Simulation summary

With DFT-PBE, we obtain for cobalt aluminide (CoAl) [No. 166] ((11$\bar{2}$0)-layered antiferromagnetic order) a mean atomic volume of 12.2 Å³/atom.
Calculations on Ni$_4$GeSi$_3$ [No. 146] ((10$\bar{1}$0) plane strained biaxially by -1.5%) with PET-OMat-S (machine-learned potential) yield a mean atomic volume of 11.7 Å³/atom.
Calculations on the Ni-Cu compound Ni$_2$Cu$_3$ [No. 12] ((001) plane strained biaxially by +1.2%) with PET-OMat-S (machine-learned potential) yield a mean atomic volume of 11.4 Å³/atom.
With PET-OMAD-S (machine-learned potential), we obtain for cubic rubidium hexafluorosilicate [No. 225] a mean atomic volume of 16.6 Å³/atom.
With DFT-PBEsol, we obtain for the Hf-Nb-Ni compound HfNbNi$_6$ [No. 187] a mean atomic volume of 12.1 Å³/atom.
Calculations on cobalt nickel silicide (CoNiSi$_4$) [No. 166] (+0.75% uniaxial strain parallel to [11$\bar{2}$0]) with GFN1-xTB (tight binding) yield a mean atomic volume of 14.2 Å³/atom.
Calculations on gold (Au) ((001) plane strained biaxially by +3%) with DFT-PBE yield a mean atomic volume of 18.1 Å³/atom. Measurements on unstrained Au (Fm-3m) find a volume of 16.96 Å³/atom (diffraction).
Calculations on tantalum rhenium molybdenum phosphide (TaReMo$_2$P$_4$) [No. 25] ((001) plane strained biaxially by -1%) with PET-MAD-S 1.6 (machine-learned potential) yield a mean atomic volume of 14.4 Å³/atom.
Calculations on α-quartz silica (-1.2% uniaxial strain parallel to [0001]) with DFT-PBEsol yield a mean atomic volume of 12.8 Å³/atom. In the lab, unstrained SiO2 (P3121) shows a volume of 12.58 Å³/atom (diffraction).
Calculations on Si$_2$GeSn [No. 6] ((010) plane strained biaxially by +3%) with DFT-r2SCAN yield a mean atomic volume of 25.3 Å³/atom.
Calculations on cadmium carbide (CdC$_6$) [No. 191] (P = 6 GPa) with GFN1-xTB (tight binding) yield a mean atomic volume of 13.6 Å³/atom.
With DFT-PBEsol, we obtain for HfMoN2 [P-6m2] a mean atomic volume of 12.4 Å³/atom.
With DFT (LDA), we obtain for Mg7SeSTe5 [Cm, #8] a mean atomic volume of 29.6 Å³/atom.
Calculations on InGaCl$_2$Br$_2$ [No. 12] ((100) plane strained biaxially by -1%) with DFT (LDA) yield a mean atomic volume of 24.6 Å³/atom.
With AM05, we obtain for β-lead fluoride a mean atomic volume of 17.4 Å³/atom. In experiments on it, the volume is 17.46 Å³/atom (diffraction).
Calculations on cadmium zinc sulfide (CdZn$_2$S$_3$) [No. 156] with MACE-MPA-0 (machine-learned potential) yield a mean atomic volume of 22.1 Å³/atom.